{"compound": "iron oxychloride", "space_group": "Pmmn", "method": "r2SCAN", "bulk elastic modulus [GPa]": 32, "lab value": "bulk modulus = 45 GPa (FeOCl type, 6 K, XRD equation of state)"}
{"compound": "scheelite-type lithium gadolinium fluoride", "method": "RPBE", "remark": "in its own antiferromagnetic order", "net magnetization [μ_B/atom]": 0.0}
{"compound": "B20 MnSi", "space_group": "P213", "method": "PBE", "formation energy [eV atom⁻¹]": -0.5, "lab value": "formation enthalpy = -0.314 eV/atom (298 K)"}
{"compound": "chalcopyrite silver aluminium selenide", "system": "geometry: r2SCAN", "method": "G0W0@r2SCAN, plus r2SCAN's shift by spin-orbit coupling", "computed E_gap [eV]": 2.6, "lab value": "band gap = 2.7 eV (powder, diffuse reflectance)"}
{"compound": "Ta2AlC MAX phase", "space_group": "P63/mmc", "method": "r2SCAN+D3", "bulk elastic modulus [GPa]": 214, "lab value": "bulk modulus = 251 GPa (MAX phase)"}
{"compound": "neodymium phosphate", "space_group": "P21/c", "method": "revPBE", "static dielectric constant ε_0": 13, "lab value": "static permittivity = 10.3 (ceramic, microwave frequency)"}
{"compound": "Pt", "space_group": "Fm-3m", "method": "LAK", "effective isotropic shear modulus μ [GPa]": 71.9, "isotropic Young's modulus [GPa]": 193, "Poisson coefficient ν in the isotropic approximation": 0.345, "elastic stiffness c11 [GPa]": 285, "elastic stiffness c12 [GPa]": 169, "elastic stiffness c13 [GPa]": 169, "lab value": "shear modulus = 63 GPa, Young's modulus = 173 GPa (293 K, 99.9% Pt), Poisson's ratio = 0.39, C11 = 346.7 GPa (single crystal, 300 K), C12 = 250.7 GPa (cubic, single crystal)"}
{"compound": "AuCu3-type uranium trialuminide", "method": "PBEsol", "site-resolved spin magnetic moment of U [μB]": 1.87}
{"compound": "zinc-blende GaP", "space_group": "F-43m", "method": "revPBE", "formation energy [eV atom⁻¹]": -0.4, "lab value": "formation enthalpy = -24.4 kcal/mol, or -0.529 eV/atom (sphalerite, 298 K, dissociation pressure)"}
{"compound": "1T-ZrS2", "space_group": "P-3m1", "method": "r2SCAN", "remark": "the highest of several in any direction", "longitudinal optical phonon frequency at the Γ point [1/cm]": 347}
{"compound": "monoclinic Ga2S3", "space_group": "Cc", "method": "BLYP", "remark": "the highest of several in any direction", "longitudinal optical phonon frequency at the Γ point [1/cm]": 390, "lab value": "Ga2S3 (γ, F-43m): zone-centre LO phonon = 10.8 THz (298 K, infrared reflectivity)"}
{"compound": "EuF2", "space_group": "Fm-3m", "method": "r2SCAN+D4", "volume [Å^3/atom]": 16, "lab value": "volume = 16.23 Å³/atom (diffraction)"}
{"compound": "rock-salt calcium telluride", "space_group": "Fm-3m", "method": "vdW-DF2", "lattice parameter along the a axis [angstrom]": 6.511, "lab value": "a = 6.345 Å (rocksalt)"}
{"compound": "PdPb2", "space_group": "I4/mcm", "method": "r2SCAN+D3", "lattice parameter along the a axis [angstrom]": 6.882, "unit-cell edge length c [angstrom]": 5.859, "lab value": "a = 6.835, c = 5.821 Å (Fe2B type)"}
{"compound": "anatase titanium dioxide", "method": "PBE0", "remark": "without LO-TO splitting", "highest optical phonon frequency at Γ [1/cm]": 640, "lab value": "highest zone-centre phonon = 639 cm⁻¹ (anatase, powder, Raman)"}
{"compound": "sodium", "space_group": "Im-3m", "method": "r2SCAN+rVV10", "atomization energy per atom [eV atom⁻¹]": 1.13, "lab value": "cohesive energy = 108 kJ/mol (bcc, 0 K)"}
{"compound": "beryllium hexaaluminate", "space_group": "P21/c", "method": "BEEF-vdW", "computed minimum direct band gap [eV]": 5.41}
{"compound": "CaWO4", "space_group": "I41/a", "method": "RPBE", "remark": "the highest polar mode's", "long-wavelength transverse optical (TO) phonon frequency [1/cm]": 760}
{"compound": "gadolinium nitride", "space_group": "Fm-3m", "method": "HSE06+D3", "formation energy [eV atom⁻¹]": -1.8, "lab value": "formation enthalpy = -331 kJ/mol, or -1.72 eV/atom (rock salt)"}
{"compound": "Ag2GeS3", "space_group": "Cmc21", "method": "rVV10", "computed minimum direct band gap [eV]": 0.38, "lab value": "smallest direct gap = 2.13 eV (powder, UV-vis diffuse reflectance)"}
{"compound": "tetraberyllium boride", "space_group": "P4/nmm", "method": "r2SCANh", "formation energy [eV atom⁻¹]": 0.0, "lab value": "formation enthalpy = -18.8 kcal/mol (298 K)"}
{"compound": "calcite-type zinc carbonate", "method": "r2SCAN+D4", "effective isotropic shear modulus μ [GPa]": 59.9, "isotropic Young's modulus [GPa]": 157, "Poisson coefficient ν in the isotropic approximation": 0.312, "elastic stiffness c11 [GPa]": 274, "elastic stiffness c12 [GPa]": 121, "elastic stiffness c13 [GPa]": 86.7}
{"compound": "forsterite (magnesium orthosilicate)", "method": "optB88-vdW", "bulk elastic modulus [GPa]": 125, "lab value": "bulk modulus = 129 GPa"}
{"compound": "jalpaite Ag3CuS2", "method": "B3LYP", "lattice parameter along the a axis [angstrom]": 9.747, "unit-cell edge length c [angstrom]": 11.202, "lab value": "a = 8.648 Å (jalpaite, tetragonal I4_1/amd)"}